Calculated properties

crystal, space group, theory, mean atomic volume [Å³ per atom], observed
NaCuPO4, P21/c, r2SCAN, 10.9, "volume 10.92 Å³/atom (297 K, diffraction)"
TaRh6In5, Cmmm, r2SCAN, 16.4, -
tetragonal F3Li2MnO, P4_1, r2SCAN+U, 10.2, -
MgZr2In, I4/mmm, r2SCAN, 21.9, -
monoclinic CsH2PO3 (cesium dihydrogen phosphite), P2_1/c, r2SCAN, 16.2, "volume 16.09 Å³/atom (150 K, diffraction)"
cubic AgAuZr6, Pm-3, r2SCAN, 21.1, -
hexagonal B2DyIr3, P6/mmm, r2SCAN, 13.3, -
tetragonal In12La3Y, P4/mmm, r2SCAN, 26.5, -
monoclinic CoSbZr2, P2_1/m, r2SCAN, 20.0, -
rhombohedral AgBaISe, R-3m, r2SCAN+rVV10, 34.4, -
orthorhombic Ga2Hf, Cmmm, r2SCAN, 17.2, Ga2Hf (I41/amd): volume 17.36 Å³/atom (diffraction)
hexagonal Cm(BF4)3, P6_3/m, r2SCAN, 12.7, -
NaCl-type gadolinium antimonide, -, r2SCAN+rVV10, 30.3, volume 30.04 Å³/atom (diffraction)
orthorhombic Ga6Pd, Cmcm, r2SCAN, 17.6, -
orthorhombic Ga6Mg2Sn, Imm2, r2SCAN, 20.0, -
orthorhombic AgInS4Te, Imma, r2SCAN, 23.7, -